Q: What does SCAN+rVV10 give for Al3 As1 In2 P4 [R3m] (+1.6% biaxial strain in (0001), no Poisson relaxation)?
A: The computed minimum direct band gap is 1.404 eV.

Task: estimate the optB88-vdW result for Ca3WO6 [P21/c] (+0.5% biaxial strain in the (100) plane).
Answer: computed minimum direct band gap 3.440 eV

Task: estimate the hybrid DFT (HSE06) result for Pb2Lu2O5 [P4/mmm].
Answer: computed minimum direct band gap 1.345 eV and hole effective mass (harmonic mean over directions) 0.682 mₑ

Task: estimate the hybrid DFT (HSE06) result for cadmium monoxide (CdO) [Fm-3m].
Answer: computed minimum direct band gap 2.161 eV and energy relative to wurtzite -18.98 meV atom⁻¹
Experimentally, it has a smallest direct gap of 2.3 eV (rocksalt, optical band gap).

Task: estimate the hybrid DFT (HSE06) result for Be2 Hg1 Se5 Zn2 [R3m] (+0.75% [11-20] uniaxial strain).
Answer: computed minimum direct band gap 1.544 eV

Task: estimate the HSE06@PBE result for Br3 Ir1 Te6 [R-3c] (-0.75% [0001] uniaxial strain).
Answer: computed minimum direct band gap 1.783 eV

Task: estimate the HSE06+D3(BJ) result for bismuth orthogermanate (Bi<sub>4</sub>Ge<sub>3</sub>O<sub>12</sub>) [I4/mmm] (+3% [110] uniaxial strain).
Answer: computed minimum direct band gap 3.113 eV and optical transition energy (median) 7.886 eV
Experiment gives unstrained Bi4Ge3O12 (eulytite, I-43d) a band gap of 4.1 eV (298 K, approximate).

Task: estimate the hybrid DFT (HSE06) result for Ba1 Ca1 Cd1 Sb2 [Cmc2<sub>1</sub>] (under uniaxial strain of +3% in the [100] direction, other dimensions fixed).
Answer: computed minimum direct band gap 0.875 eV, strain energy E<sub>s</sub> 7.236 meV atom⁻¹ and uniaxial normal stress (compression negative) 2.322 GPa

Task: estimate the GW (G0W0 from r2SCAN) result for F5 Ge1 K2 Na1 O1 [I4mm] (+2.25% biaxial strain in (110), no Poisson relaxation).
Answer: computed minimum direct band gap 7.146 eV

Q: What does TASK give for RbPbGeO3F [P-6m2]?
A: The computed minimum direct band gap is 4.677 eV.

Task: estimate the HSE06+D3(BJ) result for CH7Ga3O [P-1] (-1.2% biaxial strain in the (010) plane).
Answer: computed minimum direct band gap 3.743 eV

Task: estimate the LC-ωPBE result for Ba1 Hf1 O6 P2 [R-3].
Answer: computed minimum direct band gap 9.117 eV

Task: estimate the HSEsol result for Al2InGa5As7Sb [Pm].
Answer: computed minimum direct band gap 0.337 eV

Task: estimate the HSE06+D3(BJ) result for C<sub>12</sub>H<sub>10</sub>N<sub>2</sub>Te<sub>2</sub> [P1] (P = 4.5 GPa).
Answer: computed minimum direct band gap 2.174 eV

Q: What does r2SCAN+D3(BJ) give for Sn3S5Se [P3m1]?
A: The computed minimum direct band gap is 0.393 eV.

Task: estimate the hybrid DFT (HSE06) result for O6 Os2 Sr1 [P6<sub>3</sub>/mcm].
Answer: computed minimum direct band gap 0.398 eV

Task: estimate the hybrid DFT (HSE06) result for Lu2 O12 Pb2 W2 Zn1 [R-3].
Answer: computed minimum direct band gap 3.697 eV

Task: estimate the r2SCAN+D3(BJ) result for MgSe [R-3m].
Answer: computed minimum direct band gap 3.098 eV
In experiments on MgSe (zinc blende, F-43m), the band gap is 4.05 eV (300 K).

Task: estimate the TM result for Br3 Cs3 Mo1 O3 [R3].
Answer: computed minimum direct band gap 2.959 eV

Q: What does hybrid DFT (HSE06) give for Be1 Se7 Te1 Zn7 [P3m1]?
A: The computed minimum direct band gap is 1.449 eV.

Q: What does evGW0@r2SCAN give for C<sub>16</sub>H<sub>2</sub>Br<sub>2</sub>F<sub>10</sub>N<sub>4</sub> [P-1] (P = 4 GPa)?
A: The computed minimum direct band gap is 4.185 eV.

Q: What does mBJ give for In3Ga2SbAs4 [Cm]?
A: The computed minimum direct band gap is 0.340 eV.

Q: What does DFT-PBEsol give for C3 N6 Y2 [C2/m] (under biaxial strain of -1.2% in the (001) plane)?
A: The computed minimum direct band gap is 2.514 eV.

Task: estimate the HSE06+D3(BJ) result for C<sub>4</sub>H<sub>4</sub>I<sub>2</sub>HgN<sub>2</sub> [C2/c].
Answer: computed minimum direct band gap 2.474 eV

Q: What does DFT-PBEsol give for B2 Ga5 In1 P8 [R3m] (-0.8% [0001] uniaxial strain) (remark: doubtful: the gap is so narrow that the bands may be crossed or inverted)?
A: The computed minimum direct band gap is 0.020 eV.

Task: estimate the hybrid DFT (HSE06) result for diindium trisulfide (In<sub>2</sub>S<sub>3</sub>) [R-3c] (+1% [11-20] uniaxial strain).
Answer: computed minimum direct band gap 1.668 eV, strain energy E<sub>s</sub> 0.549 meV atom⁻¹ and uniaxial normal stress (compression negative) 0.826 GPa
In the lab, unstrained In2S3 (β, tetragonal, spinel type, I41/amd) shows a smallest direct gap of 2.03 eV.

Task: estimate the LAK result for Ni2 Sn2 V1 Y1 [R3m].
Answer: computed minimum direct band gap 0.867 eV

Task: estimate the hybrid DFT (HSE06) result for Ir2 S1 Se1 Sn2 [Pc] (+2.4% biaxial strain in (010), no Poisson relaxation).
Answer: computed minimum direct band gap 1.238 eV, strain energy E<sub>s</sub> 22.17 meV atom⁻¹ and mean biaxial stress (tension positive) 7.233 GPa

Task: estimate the GLLB-SC result for brannerite-type zinc metavanadate.
Answer: computed minimum direct band gap 3.613 eV
Measurements on it find a smallest direct gap of 2.6 eV (powder, diffuse reflectance).

Q: What does r2SCAN+rVV10 give for Hf2 Pt1 Se10 Zr2 [P3m1] (under uniaxial strain of +1.5% in the [11-20] direction, other dimensions fixed)?
A: The computed minimum direct band gap is 1.027 eV.

Q: What does hybrid DFT (HSE06) give for Ba1 F6 Te1 [C2/m]?
A: The computed minimum direct band gap is 5.643 eV.

Q: What does N12-SX give for Cd2 Li2 P1 Sb1 [R3m]?
A: The computed minimum direct band gap is 0.482 eV.